At the DFT (LDA) level, ordered Ga₀.₅Al₀.₅Sb [Cm, #8] shows a D(E) averaged from about 0.2 eV below to about 0.2 eV above E_F of 0.409 states/eV per atom.
At the DFT-r2SCAN level, Hf₂ZrTiO₈ [C222, #21] (remark: doubtful) shows a harmonic mean of the directional hole effective masses of 2.484 m_e.
According to DFT (LDA), wurtzite GaN [P63mc] has a calculated energy gap of 1.72 eV. Experiment gives it a band gap of 3.36 eV (hexagonal, 300 K).
At the DFT-PBE level, ordered Zr₀.₂₅Ti₀.₇₅O₂ [C222, #21] (strained +3.6% in shear between [100] and [010]) (remark: doubtful: the cells may differ in a second way, such as a distortion that only some of them made, so their differences needn't come from the stated change) shows a m_e* of 0.72 m_e.
According to DFT-PBE, cubic CsPbCl3 [Pm-3m] has an a-axis length of 5.729 angstrom, a ρ of 3.943 g cm⁻³, an average nearest-neighbor distance of 3.102 angstrom and a minimum nearest-neighbour distance for Pb of 2.864 angstrom. In the lab, it shows a = 5.605 Å (cubic) and a density of 4.168 g/cm³ (cubic perovskite, 323 K, X-ray density).
According to SevenNet-0 (machine-learned potential), TiSi3O8 [P-4m2] has a formation enthalpy of -2.89 eV per atom.
At the MACE-MPA-0 (machine-learned potential) level, HfSiC₂ [P3m1, #156] (remark: without LO-TO splitting) shows a highest Γ-point phonon frequency of 716 cm⁻¹.
At the MACE-MPA-0 (machine-learned potential) level, Mn2CoAuGe2 [P-6m2] (remark: not the ground state) shows a lowest ω_opt(Γ) (< 0 if imaginary) of -96.92 cm⁻¹.
At the DFT-PBE level, Ca₂Mn₂N [P4/mmm, #123] ((001) in-plane biaxial strain of -1%) shows an out-of-plane strain normal to (001) of 0.361 %.
At the DFT-PBE level, RbMgF3 [Pm-3m] shows a m_e* of 0.47 m_e.
According to DFT-r2SCAN, In2O3 [Pbca] (+0.75% shear strain between [100] and [001]) has a calculated E_g (direct) of 1.702 eV. As measured, unstrained In2O3 (Ia-3) has a band gap of 2.7 eV.
According to DFT-PBE, GaP has a ρ of 4.001 g cm⁻³, an average nearest-neighbor distance of 2.385 angstrom, an a-axis length of 5.509 angstrom and a mean P-site bond distance (CN = 4) of 2.385 angstrom. Measurements on it find a density of 4130 kg/m³ (cubic -43m) and a = 5.451 Å (zincblende, 298 K).
According to r²SCANh, BaSrTi₂O₆ [Pm, #6] has a calculated E_g (direct) of 3.580 eV. As measured, BaSrTi2O6 (alloy, Pm-3m) has a smallest direct gap of 3.96 eV (film, optical transmittance).
According to SevenNet-0 (machine-learned potential), Ca₂LaNbO₆ [Pmm2, #25] has a formation enthalpy of -2.88 eV per atom.
At the DFT-PBEsol level, Li₂TaNbO₆ [R3, #146] (uniaxial strain ∥ [0001]: -3%) shows an atomic volume of 10.4 Å^3/atom.
According to DFT-PBE, VHfTaC₃ [P3̄m1, #164] (P3̄m1 configuration, 0% heteroatomic pairs) has an a-axis length of 3.157 angstrom, a c-axis length of 15.25 angstrom, a ρ of 11.26 g cm⁻³ and an average nearest-neighbor distance of 2.203 angstrom.
According to PET-OMat-S (machine-learned potential), LiMg₇ [P6̄m2, #187] has a C44 of 18.98 GPa, a Poisson's ratio (Voigt–Reuss–Hill average) of 0.243, a polycrystalline longitudinal elastic wave velocity v_l of 5.857 km/s, a v_t (polycrystal) of 3.411 km/s and a Debye temperature (elastic) of 401.1 K.
According to PET-MAD-S 1.6 (machine-learned potential), β1-NiZn has an atomic volume of 11.5 Å^3/atom. Experimentally, it has a volume of 12.19 Å³/atom (diffraction).
At the DFT-PBEsol level, RuFe₂Pd [P4/mmm, #123] (+1.5% biaxial (100) strain at constant perpendicular cell length) (remark: not the ground state) shows a D(E) averaged from about 0.2 eV below to about 0.2 eV above E_F of 1.575 states/eV per atom, a DOS spin polarization near E_F of -27.98 %, a maximum site-projected spin moment of 2.901 Bohr magnetons, an energy relative to the unstrained structure of 6.163 meV per atom and a ⟨σ_∥⟩ (tension positive) of 5.199 GPa.
According to MACE-MPA-0 (machine-learned potential), Sn₅Ge₇ [Cm, #8] has a formation enthalpy of 0.06 eV per atom.
At the GW (G0W0 from LDA) level, TiOF₂ [P4/mmm, #123] (at a pressure of 6 GPa) (remark: doubtful: the step to a band edge, which was taken from another method's bands, may not hold here) shows a calculated energy gap of 4.27 eV. When TiOF2 (cubic, Pm-3m) at ambient pressure is measured, the band gap is 2.97 eV (powder, UV-Vis diffuse reflectance).
At the DFT-PBEsol level, Ag (uniaxial strain ∥ [110]: +3%) shows a ρ of 10.73 g cm⁻³, an average nearest-neighbor distance of 2.851 angstrom, a minimum first-shell distance around Ag of 2.851 angstrom, a maximum first-shell Ag–neighbour separation r_max of 2.950 angstrom and an average strain perpendicular to the loading direction of -1.252 %. Measurements on unstrained Ag (Fm-3m) find a density of 10.5 g/cm³ (bulk).
At the DFT-PBEsol level, Lu₂GaAlO₆ [Cm, #8] (remark: doubtful) shows a harmonic mean of the directional hole effective masses of 1.681 m_e.
At the PBE+D3 level, RbK₅Cl₆ [C2/m, #12] (+2.25% biaxial (100) strain at constant perpendicular cell length) shows a m_e* of 0.47 m_e.
At the MACE-MPA-0 (machine-learned potential) level, NaLaHf₂Se₆ [Amm2, #38] shows an atomic volume of 28.3 Å^3/atom.
At the PET-OMAD-S (machine-learned potential) level, Zr₂SiGe₃N₈ [Cm, #8] shows a Voigt–Reuss–Hill shear modulus of 85.30 GPa, an isotropic Young's modulus in the Voigt–Reuss–Hill (VRH) scheme of 224.4 GPa, a Poisson's ratio (Voigt–Reuss–Hill average) of 0.315, a polycrystalline longitudinal elastic wave velocity v_l of 7.362 km/s, a v_t (polycrystal) of 3.823 km/s and a Debye temperature (elastic) of 573.0 K.
According to DFT-r2SCAN, RuNbP₂ [P3m1, #156] (at a pressure of 6 GPa) has a D(E) averaged from about 0.2 eV below to about 0.2 eV above E_F of 0.806 states/eV per atom and a ⟨v_F⟩ of 3.681 10⁵ m/s.
According to WC, Zr₂Co₂PSb [R3m, #160] has a calculated E_g (direct) of 1.037 eV.
According to DFT-PBEsol, ordered In₀.₃₇₅Al₀.₆₂₅N [Pm, #6] has a static k value of 10.3.
According to SCAN, ordered GaSe₀.₅S₀.₅ [R3m, #160] has a calculated E_g (direct) of 1.394 eV.
At the DFT-PBEsol level, SnTi3Se8 [P-4] shows a m_e* of 1.02 m_e.
At the DFT-PBEsol level, delafossite CuRhO2 [R-3m] (+0.75% shear strain between [0001] and [1-100]) (remark: doubtful) shows a m_e* of 0.53 m_e.